According to PET-MAD-S 1.6+D3(BJ) (machine-learned potential), LuScInN3 in Imm2 has a V/N of 12 Å³/atom.

According to PET-MAD-S 1.6 (machine-learned potential), Ni3Sn2 in Pnma (-1% biaxial strain parallel to (001)) has a V/N of 15 Å³/atom.

According to PBE+U, Cs2V2Al2O7 in Cm has a V/N of 20 Å³/atom.

At the LDA level, zavaritskite (BiOF) shows a V/N of 14 Å³/atom. As measured, BiOF (P4/nmm) has a volume of 14.66 Å³/atom (diffraction).